Calculated properties

1. Zn2NCl [Pna21]: r2SCAN computed bandgap 2.6 eV; vs experimental value: band gap 3.21 eV
2. Ag3VTe4 [P-43m]: r2SCAN+rVV10 computed bandgap 0.7 eV